With HSE06, we obtain for RaMgPt2 (I4/mcm) a computed band-gap energy of 0.00 eV.
With DD-r2SCANH with spin-orbit coupling, we obtain for strontium metatantalate (SrTa₂O₆) (P6₃/mcm) a computed band-gap energy of 7.20 eV. Measurements on SrTa2O6 (Pnma) find a band gap of 4.4 eV (powder, diffuse-reflection absorption spectroscopy).